DFT results

BaLa(BO<sub>3</sub>)<sub>2</sub> in R-3, #148 by r2SCAN -> L* 19, a* 6, yellowness (b*) -12, chroma in the CIE L*a*b* colour space 14
ZrPd<sub>6</sub>Au in P4/mmm, #123 by r2SCAN -> mean atomic volume 16 Å^3/atom
NaCuScCl<sub>6</sub> in C2, #5 by r2SCAN -> separation of the two highest valence bands in the VBM spin channel 0.22 eV
ScTa<sub>2</sub>Co<sub>9</sub> in R-3m, #166 by r2SCAN -> maximum ρλ over the transport axes 18.6 ×10⁻¹⁶ Ω m², spin polarisation of the current 34 %
Ca<sub>6</sub>O<sub>5</sub>F in C2/m, #12 by r2SCAN -> reflectivity for light of wavelength 450 nm 3 %, reflectivity for light of wavelength 550 nm 0.0 %, reflectivity for light of wavelength 633 nm 5 %, reflectivity for light of wavelength 650 nm 10 %
Cu<sub>2</sub>TiSn in Pmmn, #59 by r2SCAN -> calculated E<sub>g</sub> (with SOC) 0.00 eV
C<sub>22</sub>H<sub>24</sub>Cd<sub>2</sub>N<sub>10</sub>O<sub>12</sub>S<sub>2</sub> in P-1, #2 by r2SCAN+rVV10 -> VB1–VB2 splitting 0.00 eV
La<sub>3</sub>MgCu<sub>2</sub> in P4/mmm, #123 by r2SCAN -> maximum ρλ over the transport axes 24.4 ×10⁻¹⁶ Ω m²
orthorhombic perovskite MgTiO3 in Pnma by r2SCAN -> bandgap pressure coefficient α<sub>P</sub> 8.7 meV/GPa, calculated V(dE_g/dV) -1.73 eV, calculated rate of change of the minimum vertical gap with the natural logarithm of volume -1.73 eV, bulk modulus of elasticity 200 GPa [measured: MgTiO3 (R-3): bulk modulus = 161 GPa (single crystal, high-pressure single-crystal X-ray diffraction)]
K<sub>3</sub>NaFeCl<sub>6</sub> in C2/c, #15 by HSE06 -> magnitude of the largest Fe magnetic moment within atomic spheres 3.62 Bohr magnetons
Fe<sub>4</sub>CoRhSi<sub>2</sub> in P-4m2, #115 by r2SCAN -> occupation n_3d per Fe atom 6.8, DOS-weighted average of E − E<sub>F</sub> over occupied Fe 3d states -2.58 eV, occupation n_3d per Co atom 7.9, DOS-weighted average of E − E<sub>F</sub> over occupied Co 3d states -2.43 eV, occupation n_4d per Rh atom 8.4, DOS-weighted average of E − E<sub>F</sub> over occupied Rh 4d states -3.68 eV
SrRhIrGe2 in P4/nmm by r2SCAN -> E<sub>form</sub> -0.7 eV per atom